compound  symmetry  case  observed  theory  average volume per atom [A^3/atom]
D03 Fe3Ge  -  +2% (110) biaxial strain  unstrained Fe3Ge (P63/mmc): volume = 12.21 Å³/atom (diffraction)  MACE-MPA-0 (machine-learned potential)  12.3
silicon(IV) chloride  I-43m, #217  at p = 1.5 GPa  -  MACE-MPA-0+D3(BJ) (machine-learned potential)  29.7